Calculated properties

| formula | symmetry | experimental value | theory | electronic permittivity by r2SCAN |
|---|---|---|---|---|
| CaMgSn2Te4 | P4mm | - | DFT-r2SCAN | 23.81 |
| BaYbFe6Pt2Sb24 | R-3 | - | DFT-r2SCAN | 28.92 |
| fülöppite Pb3Sb8S15 | - | - | DFT-r2SCAN | 9.64 |
| zircon-type scandium vanadate | I41/amd | - | DFT-r2SCAN | 4.66 |
| orthorhombic yttrium tungstate | - | - | DFT-r2SCAN | 2.65 |
| silver selenite | P21/c | - | DFT-r2SCAN | 4.70 |
| CuZn2GaSe4 | I-4 | - | DFT-r2SCAN | 7.70 |
| LaTmSc2O6 | Pmc21 | - | DFT-r2SCAN | 4.48 |
| tantalum dioxybromide | Cmcm | - | DFT-r2SCAN | 4.36 |
| Cs2(NO3)Cl | Pnma | - | DFT-r2SCAN | 2.45 |
| BeSi3As2 | I-4m2 | - | DFT-r2SCAN | 10.93 |
| MgAl2Si4C6 | P-3m1 | - | DFT-r2SCAN | 6.92 |
| Sr3ScRhO6 | R-3c | - | DFT-r2SCAN | 4.50 |
| CsPdH3 | Immm | - | DFT-r2SCAN | 3.35 |
| InAl4N5 | Cmc21 | Al0.8In0.2N (alloy, P63mc): electronic permittivity 4.8 (film, along c, 300 K, spectroscopic ellipsometry) | DFT-r2SCAN | 4.69 |
| scandia | Pna21 | Sc2O3 (Ia-3): electronic permittivity 4 (square of refractive index) | DFT-r2SCAN | 4.19 |
| ReAlSi | I4mm | - | DFT-r2SCAN | 16.58 |
| Li2Mg12ScAlO16 | Pmmm | - | DFT-r2SCAN | 3.10 |
| MgAlAsSe | Pmn21 | - | DFT-r2SCAN | 6.01 |
| SrPtH3 | C2/c | - | DFT-r2SCAN | 7.17 |
| LiCuH2 | R-3m | - | DFT-r2SCAN | 14.55 |
| ordered Sn0.5Ge0.5S | Pmn21 | - | DFT-r2SCAN | 12.95 |
| HgZn2BeSe4 | I-4 | - | DFT-r2SCAN | 7.07 |
| VBO4 | I-4 | - | DFT-r2SCAN | 3.43 |